* neodymium copper oxide (space group I4/mmm), +1.5% (001) biaxial strain: LDA density of electronic states g(E) within roughly 0.2 eV on either side of the Fermi level 3.052 states/eV per atom, spin polarization near the Fermi level 97.46 %, max. atomic spin moment m<sub>s</sub> 2.839 Bohr magnetons [observed: unstrained Nd2CuO4 (I4/mmm): ordered moment 1.3 μB (for Nd, 0.4 K, neutron diffraction)]
* InBSb<sub>2</sub> (space group R3m): GGA-PBEsol lattice parameter a 4.081 Å, length of lattice vector c 21.28 Å, density 5.993 g cm⁻³, mean distance to the closest neighbouring atom 2.426 Å
* ordered Si<sub>0.5</sub>Ge<sub>2.5</sub>N<sub>4</sub> (space group Pm), uniaxial [001] strain of -0.75%: vdW-DF-cx computed minimum vertical band gap 2.584 eV
* ordered In<sub>0.5</sub>Ga<sub>0.5</sub>Sb (space group P3m1): PET-MAD-S 1.6 (machine-learned potential) lowest optical phonon frequency at Γ (imaginary shown as negative) 40.40 1/cm
* PbSbAsO6 (space group P-31c), +1.2% biaxial strain in the (0001) plane: LDA V/N 13.5 Å^3/atom
* strontium hafnium oxide (space group Amm2): HSE03 computed band gap 4.98 eV [observed: SrHfO3 (cubic perovskite, Pm-3m): band gap 6.1 eV]
* ordered WS<sub>1.5</sub>Se<sub>0.5</sub> (space group P-3m1), P-3m1 site ordering, fraction of unlike pairs = 5%: PBE+D3(BJ) E<sub>rel</sub> (reference: P-3m1 ordering, 20% unlike pairs) 0.179 meV atom⁻¹
* BiSbSe<sub>2</sub>Te (space group R3m): PBE0 (remark: doubtful: the step to a band edge, which was taken from another method's bands, may not hold here) computed band gap 0.58 eV [observed: BiSbSe2Te (phase not stated): band gap 0.3 eV (single crystal, approximate, bulk gap of topological insulator)]
* InFeO<sub>3</sub> (space group Pm-3m): GGA-PBE ΔH<sub>f</sub> -1.00 eV/atom
* Al<sub>2</sub>CS (space group R3m), -1% (0001) biaxial strain: GGA-PBE static dielectric constant κ 11.2
* AsI3 (space group R-3), -1.6% uniaxial strain along [1-100]: HSE06@PBE computed minimum vertical band gap 2.919 eV
* RbCaInP<sub>2</sub> (space group P-4m2), +1.2% (001) biaxial strain: HSE06@PBE computed band gap 1.49 eV